Computed values

MoNaF6(001) slab [#225], t_film = 12.6 Å by SOGGA (remark: doubtful: it includes the strain energy of another functional's geometry) → γ_surf 0.08 J m⁻²
ScZr4In [Cmmm], (010) surface, 14.1 Å film by HISS (remark: doubtful: it includes the strain energy of another functional's geometry) → γ_surf 2.28 J m⁻²
Co3FeMo [#1] by r2SCAN meta-GGA → cell volume per atom 12.0 A^3/atom
Mo3WSe4Te4 [#25], tantalum-for-molybdenum substitution (Ta_Mo) (site 3 of 3), 1 in every 6 substituted by rVV10 → energy of substitution -0.12 eV
AuLa2(001) slab [#62], t_film = 4.7 Å by r2SCAN meta-GGA → average nearest-neighbor distance 2.888 angstrom, slab thickness between the outermost nuclei 2.733 angstrom, smallest interatomic separation 2.888 angstrom
Ni2PtFe3(110) slab [#123], t_film = 3.6 Å by r2SCAN meta-GGA → average nearest-neighbor distance 2.460 angstrom, slab thickness between the outermost nuclei 2.058 angstrom, smallest interatomic separation 2.409 angstrom
Ag8Ge [I4/mmm], (100) surface, 17.2 Å film by HSE06 hybrid DFT (remark: doubtful: it includes the strain energy of another functional's geometry) → γ_surf 0.89 J m⁻²
Sn2La4O [#11], neutral vacant oxygen site (Va_O), supercell of 28 atoms by r2SCAN meta-GGA → DOS within ~0.4 eV of E_F 0.782 states/eV per atom
CuNi8Co4 [#12] by GGA-PBEsol → longitudinal wave velocity of the polycrystalline aggregate 6.335 km s⁻¹, polycrystalline transverse sound velocity 3.446 km s⁻¹, Debye temperature from elastic constants 523.4 K
InTi3N(010) slab [#12], t_film = 4.1 Å by r2SCAN meta-GGA → γ_surf 1.70 J m⁻²
AlPt, (110) surface slab, around 9 Å in thickness by GGA-PBEsol → work function Φ 4.78 eV
Bi3Sb3S2Te7 [#1], nanosheet, 1 layer thick by r2SCAN+D4 (remark: doubtful) → ionization energy 5.33 eV
TaSi2 [#151], iridium-for-silicon substitution (Ir_Si), 1 in every 18 substituted by r2SCAN meta-GGA → energy of substitution 1.08 eV
Ba3Fe2O5Te [P4/mmm], neutral Fe vacancy, 33-atom cell by PBEsol+DMFT (remark: not the ground state) → largest persistent d-electron local moment in the paramagnet 4.591 μB, max. instantaneous d moment 4.635 μB
ordered MoS1.75Te0.25 [#156], neutral vacant sulfur site (Va_S) (site 1 of 7), supercell of 36 atoms by r2SCAN+D3(BJ) → theoretical E_gap (HOMO-LUMO) 0.000 eV
Cd2Ba(110) slab [#74], t_film = 4.4 Å by HSE12 (remark: doubtful) → theoretical lowest direct bandgap 0.458 eV
PdCs2Te2(100) slab [#71], t_film = 8.1 Å by HISS (remark: doubtful: it includes the strain energy of another functional's geometry) → γ_surf 0.43 J m⁻²
Mn5Si3 [P63/mcm], Cu substituting for Mn (15-fold site), 1 in 20 by GGA-PBEsol (remark: doubtful: the cells may be in different spin or electronic states, so their differences needn't come from the stated change) → net spin magnetization integrated over the cell 5.115 μB
Zn2Si2As3Sb [#5] by r2SCAN meta-GGA → lattice constant a 12.49 angstrom, b 5.717 angstrom, lattice constant c 5.743 angstrom
Sn2SrTe3 [#164] by GGA-PBEsol → cell volume per atom 33.1 A^3/atom
B19 PdTi by r2SCAN meta-GGA → lattice constant a 4.571 angstrom, b 2.778 angstrom, lattice constant c 4.875 angstrom, density 8.276 g/cm³, average nearest-neighbor distance 2.727 angstrom, avg. distance from Pd to its 12 NNs 2.795 angstrom [experiment: a = 4.55 Å (powder, X-ray diffraction, on the paper's own axes)]
BiAuCa [#216] by r2SCAN-L (remark: doubtful: it includes the strain energy of another functional's geometry) → heat of formation -0.74 eV/atom
Ti3Hf3GeSi2 [#189] by vdW-DF2 (remark: doubtful: it includes the strain energy of another functional's geometry) → heat of formation -0.48 eV/atom
Pb7S5Se2 [P-1], neutral Pb vacancy (site 2 of 4), 28-atom cell, from the pure elements by GGA-PBEsol (remark: doubtful) → ΔE_f 2.09 eV
TiSiC2 [R3m], (11-20) surface, 6.3 Å film by sX-LDA (remark: doubtful: the cells may differ in a second way, such as a distortion that only some of them made, so their differences needn't come from the stated change) → ionization energy 4.66 eV
WCoGe2Si2 [P4/mmm], Ga substituting for Si, 12.5% Ga by GAM → DOS within ~0.4 eV of E_F 0.324 states/eV per atom
Ta3Hf2Ge4 [#14], antimony-for-germanium substitution (Sb_Ge) (next to 1 Ge, 4 Hf and 4 Ta), 1 in every 16 substituted by PET-OMat-S (machine-learned potential) → energy of substitution 1.35 eV
CuScOS(101) slab [#129], t_film = 16.5 Å by DFT-LDA → ionization energy 4.72 eV
A15 V3Au [Pm-3n], La substituting for V, 1 in 24 by HSE06 hybrid DFT → DOS within ~0.4 eV of E_F 0.760 states/eV per atom
IrAsTe [#31] by GGA-PBEsol → cell volume per atom 20.3 A^3/atom
LaCuZnGa2 [I-4m2], (100) surface, 8.5 Å film by r2SCAN meta-GGA → average nearest-neighbor distance 2.580 angstrom, slab thickness between the outermost nuclei 6.824 angstrom, smallest interatomic separation 2.404 angstrom
InLa2Ge [#38] by SOGGA → DOS within ~0.2 eV of E_F 1.030 states/eV per atom, average v_F 2.253 10⁵ m/s